| formula | space group | system | functional | remark | calculated E_gap [eV] | expt. |
|---|---|---|---|---|---|---|
| NaBiCl4 | - | sheet, +4% biaxial strain in its plane | HSE06@PBE | - | 3.57 | - |
| AsCl3 | P212121 | -3% uniaxial strain along [001], other dimensions held | r2SCAN+D3(BJ) | - | 4.10 | - |
| L12 Pt3V | - | -0.5% biaxial strain in the (111) plane | DFT (PBE) | - | 0.00 | - |
| FeCl2 | C2/m | -1.5% biaxial strain in the (001) plane | DFT (PBEsol) | not the ground state | 0.00 | - |
| TaLuO4 | P-4m2 | at 5 GPa | HSE06@PBE | - | 4.48 | - |
| AlGaInN3 | Cm | +2.25% shear strain between [001] and [010] | DFT (PBE) | - | 0.95 | - |
| 2H-WTe2 | P63/mmc | +1.5% biaxial strain in the (0001) plane, other dimensions held | PBE0@PBE | - | 1.81 | WTe2 (1T' monolayer, Pmn21): band gap = 0.06 eV (monolayer, film, doped, ARPES) |
| NbCrSe4 | - | sheet, -1.2% biaxial strain in its plane | hybrid DFT (HSE06) | - | 0.00 | - |